Calculated properties

cubic diamond (carbon) by DFT-PBE => volume per atom 5.7 Å³ per atom; vs expt.: volume = 5.67 Å³/atom (293 K, diffraction)
PbCdSSe (space group R3m), +3% biaxial strain in the (0001) plane by r2SCAN+rVV10 => volume per atom 25.4 Å³ per atom
Sc3Y2N5 (space group I4/mmm) by DFT-PBEsol => volume per atom 12.5 Å³ per atom
PdTiGe2 (space group Pmn21) by PET-OMat-S (machine-learned potential) => volume per atom 16.4 Å³ per atom
Al4Ga3PAs6 (space group Cm), (100) in-plane biaxial strain of -2% by PET-MAD-S 1.6 (machine-learned potential) => volume per atom 21.8 Å³ per atom
BAlP2 (space group P-4m2) by DFT-PBE => volume per atom 16.0 Å³ per atom
trigonal tellurium (space group P3121) by PBE+SOC => volume per atom 35.3 Å³ per atom; vs expt.: volume = 33.77 Å³/atom (diffraction)
cobalt aluminide (space group C2/m), (010) in-plane biaxial strain of -2% by DFT-PBE => volume per atom 11.8 Å³ per atom
CaF2 (space group Fm-3m) by DFT-PBE => volume per atom 14.0 Å³ per atom; vs expt.: volume = 13.50 Å³/atom (100 K, diffraction)
Mo3TiN4 (space group P-3m1), (0001) in-plane biaxial strain of +2% by DFT (LDA) => volume per atom 9.8 Å³ per atom
SnZrPb2O6 (space group R3m) by DFT-r2SCAN => volume per atom 14.3 Å³ per atom
LuAuGe (space group P63mc), -1% uniaxial strain along [0001] by DFT-PBE => volume per atom 20.4 Å³ per atom; vs expt.: unstrained LuAuGe (P63mc): volume = 19.68 Å³/atom (diffraction)
PtCu5 (space group Cmmm), +1% uniaxial strain along [001] by DFT-PBEsol => volume per atom 12.1 Å³ per atom
half-Heusler NiYSb by DFT-PBEsol => volume per atom 20.6 Å³ per atom; vs expt.: volume = 20.96 Å³/atom (diffraction)
Cd5Mg3Te8 (space group Amm2), ordered Amm2 structure with 54% unlike-atom pairs by DFT-PBE => volume per atom 35.6 Å³ per atom
Na2ScBiSb (space group P4/nmm) by PET-OMat-S (machine-learned potential) => volume per atom 31.4 Å³ per atom
GeSc2SeTe3 (space group Imm2) by DFT-PBE => volume per atom 28.0 Å³ per atom
Cu2AlGaS4 (space group I-4), -2% biaxial strain in the (001) plane by PET-OMAD-S (machine-learned potential) => volume per atom 17.9 Å³ per atom
cubic Laves phase W2Hf by DFT-r2SCAN => volume per atom 18.2 Å³ per atom; vs expt.: volume = 18.28 Å³/atom (diffraction)
Ge7C (space group P-43m) by MACE-MPA-0 (machine-learned potential) => volume per atom 19.9 Å³ per atom
Na2HCl (space group P4/mbm) by PET-OMAD-S (machine-learned potential) => volume per atom 18.1 Å³ per atom
BiRu2LaO6 (space group R32) by WC => volume per atom 12.1 Å³ per atom
Ga3N2As (space group I-4m2), (100) in-plane biaxial strain of -4.5% by DFT-PBE => volume per atom 14.3 Å³ per atom
magnesium titanate (space group I4/mcm) by SevenNet-0 (machine-learned potential) => volume per atom 10.7 Å³ per atom; vs expt.: MgTiO3 (R-3): volume = 10.25 Å³/atom (diffraction)
Cd4S3Se (space group R-3m), at 1.5 GPa by WC => volume per atom 20.0 Å³ per atom
indium oxyfluoride (space group Fddd) by r2SCAN+rVV10 => volume per atom 12.5 Å³ per atom; vs expt.: volume = 12.48 Å³/atom (diffraction)
HgCd3Te4 (space group P3m1) by PET-OMAD-S (machine-learned potential) => volume per atom 34.4 Å³ per atom
Li5Cl4Br (space group I4/mmm) by DFT-r2SCAN => volume per atom 17.5 Å³ per atom
MoW3S2Se6 (space group Pm) by PBE+D3(BJ) => volume per atom 19.2 Å³ per atom
lonsdaleite germanium, at 4.5 GPa by AM05 => volume per atom 21.8 Å³ per atom; vs expt.: Ge (Fd-3m) at ambient pressure: volume = 22.64 Å³/atom (298 K, diffraction)
Ni3CoSi4 (space group Pm) by DFT-r2SCAN => volume per atom 11.8 Å³ per atom
ZnPbSSe (space group P3m1), +1.5% strain applied along the [1-100] axis by PBE+D3(BJ) => volume per atom 25.4 Å³ per atom